Task: estimate the SOGGA11 result for In3Te4 (space group R-3m) (+1.6% uniaxial strain along [1-100]).
Answer: electronic density of states near the Fermi level (within about 0.2 eV) 0.198 states/eV per atom

Task: estimate the DFT-LDA result for Ti2Se5S (space group Pm).
Answer: electronic density of states near the Fermi level (within about 0.2 eV) 0.153 states/eV per atom

Q: What does GGA-PBEsol give for Ag2CuS2 (space group P21/c) (at 4 GPa)?
A: The electronic density of states near the Fermi level (within about 0.2 eV) is 0.373 states/eV per atom.

Q: What does GGA-PBEsol give for Sc3Ir2Cd3 (space group P-62m) (remark: without LO-TO splitting)?
A: The top zone-centre optical mode is 269 1/cm.

Q: What does HSE06 hybrid DFT give for Zr4ZnCdN (space group P-1)?
A: The formation energy is -0.68 eV/atom.

Q: What does r2SCAN meta-GGA give for SrCaCu2As2 (space group P-3m1) (-1.5% uniaxial strain along [0001])?
A: The computed minimum direct energy gap is 0.812 eV.

Task: estimate the r2SCAN meta-GGA result for Mo3Co3Pt (space group R3m) (at 8 GPa).
Answer: electronic density of states near the Fermi level (within about 0.2 eV) 0.873 states/eV per atom, spin polarization around the Fermi energy -27.04 % and max. atomic spin moment m_s 1.719 μB

Task: estimate the GGA-PBEsol result for ZrAgF6 (space group Fm-3m).
Answer: electronic density of states near the Fermi level (within about 0.2 eV) 0.702 states/eV per atom

Task: estimate the HSEsol result for Zr2TiGe6 (space group C222).
Answer: electronic density of states near the Fermi level (within about 0.2 eV) 0.340 states/eV per atom

Task: estimate the GGA-PBEsol result for Mo2Ga2C (space group P63/mmc) (+1.6% uniaxial strain along [0001]).
Answer: mean atomic volume 14.3 A^3/atom

Q: What does DFT-LDA give for CaCoNiGe2 (space group I-4m2) (-1% biaxial strain in the (001) plane)?
A: The computed VBM–CBM gap is 0.00 eV.

Q: What does MACE-MPA-0 (machine-learned potential) give for Y2TiMoCSi2 (space group P1)?
A: The mean atomic volume is 17.6 A^3/atom.

When unstrained ZrO2 (P21/c) is measured, the band gap is 5.5 eV.
Q: What does evGW@r2SCAN give for monoclinic zirconia (space group P21/c) (+1.5% shear strain between [010] and [100])?
A: The computed VBM–CBM gap is 5.87 eV.

Q: What does GGA-PBEsol give for Ni4BPb (space group P4/mmm)?
A: The computed VBM–CBM gap is 0.00 eV.

Task: estimate the PET-OMat-S (machine-learned potential) result for CrTa4NbB6 (space group P2/m).
Answer: bulk modulus B_0 246 GPa

Q: What does TPSS give for CaCu4Sb2 (space group P42/mnm)?
A: The computed VBM–CBM gap is 0.00 eV.

Q: What does PBEsol+DMFT give for Nb2Ir3Zn (space group P4/mmm)?
A: The largest persistent d-electron local moment in the paramagnet is 0.120 μB, the largest instantaneous d-electron local moment is 1.708 μB and the m*/m_band is 1.066.

Task: estimate the PBEsol+DMFT result for Mn2Ir2Co2GaSi (space group P-4m2) (+1.5% biaxial strain in the (001) plane).
Answer: largest persistent d-electron local moment in the paramagnet 3.605 μB and largest instantaneous d-electron local moment 3.759 μB

Task: estimate the HSE06 hybrid DFT result for NbGaF3 (space group Pm-3m).
Answer: formation energy -1.54 eV/atom

Task: estimate the HSE12s result for MnIr2Sn4 (space group R-3m) (on the lattice of MnIr2Al4).
Answer: electronic density of states near the Fermi level (within about 0.2 eV) 0.169 states/eV per atom

Q: What does PET-MAD-S 1.6 (machine-learned potential) give for Ta4TiPt3 (space group Cmmm) (remark: doubtful: it relaxed to a cell whose proportions differ from the given one's by over 8%)?
A: The formation energy is -0.52 eV/atom.

Q: What does GFN1-xTB (tight binding) give for WCo3Si4 (space group R3)?
A: The mean atomic volume is 13.0 A^3/atom.

Task: estimate the r2SCAN+D3(BJ) result for TiPtSe2Te2 (space group P3m1).
Answer: lattice parameter a 3.780 Å, length of lattice vector c 11.93 Å, mass density 7.380 g/cm³ and average nearest-neighbor distance ⟨d_NN⟩ 2.608 Å

Task: estimate the SCAN+rVV10 result for MgBeMn4Se6 (space group P3m1) (remark: doubtful: it includes the strain energy of another functional's geometry).
Answer: formation energy -0.86 eV/atom

Q: What does BLYP give for MoAu3Te4 (space group P-43m) (remark: doubtful: it includes the strain energy of another functional's geometry)?
A: The formation energy is 0.24 eV/atom.

Q: What does TM give for ZrSi3O8 (space group Cmmm)?
A: The mean atomic volume is 9.1 A^3/atom.

Experiment gives unstrained ZnS (6H, P63mc) a band gap of 3.84 eV.
Q: What does MGGAC give for 6H-zinc sulfide (+1.5% uniaxial strain along [11-20])?
A: The computed minimum direct energy gap is 3.216 eV.

Q: What does AM05 give for LiCo3C (space group Pm-3m) (remark: doubtful: it includes the strain energy of another functional's geometry)?
A: The formation energy is 0.08 eV/atom.

Q: What does TASK give for CsTlMnCl4Br2 (space group I-4m2)?
A: The net magnetization is 0.33 μ_B/atom.

Q: What does r2SCAN meta-GGA give for KCdCrBr6 (space group P312) (-0.5% biaxial strain in the (0001) plane)?
A: The max. atomic spin moment m_s is 3.035 μB, the strain energy per atom is 0.222 meV per atom and the half-trace of the in-plane stress tensor (compression negative) is -0.192 GPa.

Q: What does r2SCAN meta-GGA give for Ti3SnC (space group Pm-3m) (on the lattice of Ti3AlC)?
A: The average nearest-neighbor distance ⟨d_NN⟩ is 2.256 Å and the Sn-site bond length averaged over the 12 nearest neighbours is 2.947 Å.

Q: What does GGA-PBEsol give for HfTi3Sn2 (space group P3m1)?
A: The electronic density of states near the Fermi level (within about 0.4 eV) is 0.857 states/eV per atom and the relative energy vs. P-6m2 ordering is -39.58 meV per atom.